Compound; Symmetry; System; Theory; Remark; Magnetization M [μB per atom]; measured
IrFeBi2O8; Cmmm; -; HSE06; -; 0.4; -
TiCoGe; P-62m; uniaxial strain ∥ [0001]: +1.6%; LDA; -; 0.0; -
U3O8; Cmcm; -; PBEsol; -; 0.2; -
C14H24N2NiO15P4; C2/c; at p = 4 GPa; r2SCAN+rVV10; -; 0.0; -
Mn2CoGe; P4/mmm; -; optPBE-vdW; -; 1.3; Mn2CoGe (F-43m): saturation moment per atom 0.7475 μB (polycrystal, 5 K, SQUID)
Ir2Ni12CuAg; Cmmm; -; BEEF-vdW; -; 0.5; -
SnVF5; Immm; ferromagnetic configuration; HSE06; -; 0.3; -
L10 MnGa; P4/mmm; +1% uniaxial strain along [110]; r²SCAN; not the ground state; 0.0; -
NiAs-type CrS; -; constrained to the TiS lattice; r²SCAN; -; 1.8; -
MnFe3Pt3Ni; Pmm2; -; v2-sregTM; -; 1.7; -
PbPr2Sc2O7; I4/mmm; at p = 4 GPa; r²SCAN; -; 0.3; -
SrFeAlSe4; P4/nbm; at p = 2 GPa; PBEsol+SOC; -; 0.7; -